Computed values

DFT (r2SCAN) predicts that tetragonal Hg5AuCu2 intermetallic (I4/mmm, #139) has a calculated band-gap energy of 0.00 eV.
SCAN0 predicts that rhombohedral Br6CsLi2Sb (R-3, #148) has a calculated band-gap energy of 4.53 eV.
hybrid DFT (HSE06) gives tetragonal ordered Cd0.75Zn0.25Se (I-42m, #121) a calculated band-gap energy of 1.65 eV.
DFT-PBEsol predicts that triclinic ordered Al0.5In0.5Te0.5S2.5 (P1, #1) has a calculated band-gap energy of 1.52 eV.
optB88-vdW gives M'-type LuO4Ta a calculated band-gap energy of 3.94 eV.
evGW@r2SCAN gives monoclinic LaAlTe2 (lanthanum aluminum telluride) (Pm, #6) (-1.2% [001] uniaxial strain) a calculated band-gap energy of 0.92 eV.
PBEsol+DMFT predicts that tetragonal MnIr2Al3 intermetallic (P4/mmm, #123) has a calculated band-gap energy of 0.00 eV.
DFT (LDA) gives β-cristobalite O2Si (I-42d, #122) (+4.5% (100) biaxial strain) a calculated band-gap energy of 5.21 eV. In the lab, unstrained O2Si (phase not stated) shows a band gap of 9.0 eV (indirect).
hybrid DFT (HSE06) gives orthorhombic BeHgZnS3 (beryllium mercury zinc sulfide) (Imm2, #44) a calculated band-gap energy of 2.34 eV.
r2SCAN0 predicts that monoclinic AsLuO6Sr2 (C2/m, #12) has a calculated band-gap energy of 6.78 eV.
hybrid DFT (HSE06) predicts that TiS (P63/mmc) (-2.4% uniaxial strain along [1-100]) has a calculated band-gap energy of 0.00 eV.
hybrid DFT (HSE06) gives V2H (C222) (on the lattice of Ta2H) a calculated band-gap energy of 0.00 eV. As measured, unstrained VH0.5 (alloy) has a band gap of 0 eV (a metal, no gap).
SOGGA11-X predicts that monoclinic ordered Cd0.75Zn0.25O (Pm, #6) has a calculated band-gap energy of 3.19 eV. In experiments on Cd0.75Zn0.25O (alloy, Fm-3m), the optical gap is 2.8 eV.
hybrid DFT (HSE06) gives YPb2SbO6 (C2/m) (+4.5% shear strain between [001] and [010]) a calculated band-gap energy of 3.38 eV.
HSE12 predicts that Ni3CuN (Pm-3m) has a calculated band-gap energy of 0.00 eV. In the lab, Ni3CuN (Pm-3m) shows a band gap of 0 eV (perovskite, a metal, no gap).
DFT-PBEsol gives rhombohedral Ag3SSe3Ta (R3m, #160) a calculated band-gap energy of 1.46 eV.
PBE0 gives tetragonal ordered Ba0.8Ca0.2Te (I4/mmm, #139) (+1.6% (110) biaxial strain) a calculated band-gap energy of 2.95 eV.
DFT (r2SCAN) gives Ga5N2As3 (I-4m2) a calculated band-gap energy of 0.40 eV.
optB88-vdW gives orthorhombic VMnIrNi intermetallic (Pmmm, #47) (remark: doubtful) a calculated band-gap energy of 0.00 eV.
TASK predicts that orthorhombic Cd2ZnSe3 (cadmium zinc selenide) (Imm2, #44) has a calculated band-gap energy of 2.11 eV. As measured, Cd2ZnSe3 (alloy, P63mc) has a band gap of 1.99 eV (295 K, photoluminescence).
MS-B86bl gives rhombohedral Hf2PtSe6 (hafnium platinum selenide) (R-3, #148) (with the lattice vectors of Hf2ZrSe6) a calculated band-gap energy of 0.97 eV.
hybrid DFT (HSE06) gives cubic MgTiRhIn intermetallic (F-43m, #216) (with the lattice vectors of MgTiRhAl) a calculated band-gap energy of 1.03 eV.
DD-RSH-CAM gives Cd2MgHg2ZnS6 (Cm) (-2% biaxial strain in the (001) plane) a calculated band-gap energy of 2.30 eV.
rMS-RPBEl predicts that tetragonal Ba2ZrTaO6 (barium zirconium tantalum oxide) (P4/mmm, #123) has a calculated band-gap energy of 0.00 eV.
rVV10 gives Pt2Se3Te (P3m1) (-1% uniaxial strain along [1-100]) a calculated band-gap energy of 0.00 eV.
DFT-PBEsol gives cubic Nb6InSn intermetallic (Pm-3, #200) a calculated band-gap energy of 0.00 eV.
hybrid DFT (HSE06) gives CsMgAgS2 (Cmme) a calculated band-gap energy of 3.36 eV.
DD-RSH-CAM predicts that half-Heusler RhSbTi has a calculated band-gap energy of 1.22 eV.
hybrid DFT (HSE06) predicts that tetragonal AgAuBeGeO4 (I-4, #82) has a calculated band-gap energy of 1.09 eV.
GW (G0W0@PBE) gives cubic KNa2Sb (potassium sodium antimonide) (Fm-3m, #225) ((001) biaxial strain, ε∥ = +1.6%, ε⊥ = 0) a calculated band-gap energy of 1.41 eV. Measurements on KNa2Sb (cubic, Fm-3m) find a band gap of 1.0 eV (p-type photocathode).
DFT-PBEsol predicts that tetragonal Nb2Pt intermetallic (I4/mcm, #140) (+0.8% (001) biaxial strain) has a calculated band-gap energy of 0.00 eV. As measured, unstrained Nb2Pt (P42/mnm) has a band gap of 0 eV (a metal, no gap).
r2SCAN+rVV10 gives trigonal CsCdTlCl6 (cesium cadmium thallium chloride) (P312, #149) (+0.75% (0001) biaxial strain) a calculated band-gap energy of 2.88 eV.